First-principles data

Al2GaAs3 (space group I-4m2, #119), (110) biaxial strain, ε = +1% / LDA / mean atomic volume: 22.6 Å3/atom
Al5Co2MnPtNi (space group Pm, #6) / LDA / electronic density of states near the Fermi level (within about 0.2 eV): 0.524 states/eV per atom / degree of spin polarisation around E_F: -8.19 % / largest on-site spin moment: 1.132 μ_B
CH (space group P-3m1) / PBE+D3(BJ) (remark: without LO-TO splitting) / highest optical phonon frequency at Γ: 2913 cm⁻¹
ordered Mg0.4Zn0.6O (space group Imm2, #44), (010) biaxial strain, ε = -0.5% / PBEsol / lattice constant a: 3.217 Å / b lattice parameter: 16.16 Å / lattice constant c: 4.537 Å / theoretical density: 4.572 g/cm^3 / average nearest-neighbour interatomic distance: 1.967 Å / shortest Zn–X distance (X in the first shell): 1.967 Å
ZnSnO2 (space group P4/nmm, #129) / rev-vdW-DF2 / theoretical density: 5.250 g/cm^3 / average nearest-neighbour interatomic distance: 2.141 Å / lattice constant a: 3.941 Å / lattice constant c: 8.801 Å / mean bond length between the Zn site and its 4 nearest neighbours: 2.013 Å
Na4Ca2CS2 (space group P4/mmm, #123) / PET-OMat-S (machine-learned potential) / c44: 15.51 GPa
LaPb2TaO6 (space group Amm2, #38) / HSE06 / calculated band gap: 3.86 eV
LiC (space group Immm), +2% biaxial strain in the (001) plane / HSE06@PBE / calculated band gap: 4.77 eV
Cu3SbS4 (space group R3m, #160), under 1.5 GPa pressure / PBE / mean atomic volume: 19.6 Å3/atom [experiment: Cu3SbS4 (I-42m) at ambient pressure: volume 19.49 Å³/atom (diffraction)]
InAlO3 (space group R32, #155) / SevenNet-l3i5 (machine-learned potential) / VRH shear modulus G: 83.68 GPa / modulus of elasticity (Hill average): 218.8 GPa / c11: 333.4 GPa / c12: 165.8 GPa / c13: 111.8 GPa / c33: 277.1 GPa
RbCoFeF6 (space group C2/m, #12) / PBE+U / mean atomic volume: 16.1 Å3/atom
B4NP2As (space group Amm2, #38), under 12 GPa pressure / GFN1-xTB (tight binding) / mean atomic volume: 10.2 Å3/atom
ordered Si0.5Ge2.5N4 (space group Pm, #6), (010) biaxial strain, ε = -3% / HSE06@PBE / calculated lowest direct bandgap: 4.516 eV
Ba2Ag2PAs (space group P-6m2) / PBE+D3 (remark: doubtful: the gap is so narrow that the bands may be crossed or inverted) / calculated band gap: 0.03 eV
InGaS2 (space group P-6m2), +3% biaxial strain in the (0001) plane / PBE+D3(BJ) / E_strained − E_unstrained: 12.96 meV/atom / avg. in-plane stress (+ = tension): 2.855 GPa
ordered Ge0.5Si0.5C (space group P3m1, #156) / PW91 / calculated lowest direct bandgap: 2.734 eV